DFT results

Compound	Symmetry	Method	V/N [Å3/atom]	expt.
trigonal Cd3 Mg3 S1 Se5	P3m1	WC	27	-
HfTiTaN3	P3m1	PET-OMAD-S (machine-learned potential)	10	-
LiLaCu4Ge4	P4mm	PBEsol	17	-
rhombohedral Hf1 Nb1 O4	R-3m	SevenNet-0 (machine-learned potential)	11	-
orthorhombic SrNbO3	-	CHGNet 0.3.0 (machine-learned potential)	14	volume 13.07 Å³/atom (diffraction)
tetragonal Ca2 Fe1 O6 Ta1	P4/mmm	PET-OMat-S (machine-learned potential)	13	-
triclinic Pt1 S4 Zr1	P-1	PET-OMAD-S+D3(BJ) (machine-learned potential)	19	-
tetragonal Gd2 Ge2 Mg1	P4/mbm	PBEsol	22	volume 22.77 Å³/atom (diffraction)